{"formula": "Cl3CuRb", "sg": "C2/c", "xc": "r2SCAN meta-GGA", "cell volume per atom [Å³ per atom]": 25.9, "expt.": "Cl3CuRb (Pbcn): volume = 25.63 Å³/atom (diffraction)"}
{"formula": "AsMn2P", "sg": "Pmmn", "xc": "r2SCAN meta-GGA", "cell volume per atom [Å³ per atom]": 15.9}
{"formula": "FeMoO7Sr3", "sg": "I4mm", "xc": "r²SCAN+U", "cell volume per atom [Å³ per atom]": 13.5}
{"formula": "IMoSe", "sg": "F-43m", "xc": "r²SCAN+D4", "cell volume per atom [Å³ per atom]": 24.5}
{"formula": "TmAu3In2", "sg": "P-3m1", "xc": "DFT (PBE)", "cell volume per atom [Å³ per atom]": 21.1}
{"formula": "NaCo3O6·2H2O", "sg": "C2/m", "xc": "r²SCAN+U", "cell volume per atom [Å³ per atom]": 8.9}
{"formula": "BiHgIO2", "sg": "P2_1/m", "xc": "r²SCAN+D4", "cell volume per atom [Å³ per atom]": 23.5}
{"formula": "AlO2Rb", "sg": "Pna2_1", "xc": "DFT (PBE)", "cell volume per atom [Å³ per atom]": 16.1, "expt.": "AlO2Rb (Fd-3m): volume = 15.47 Å³/atom (diffraction)"}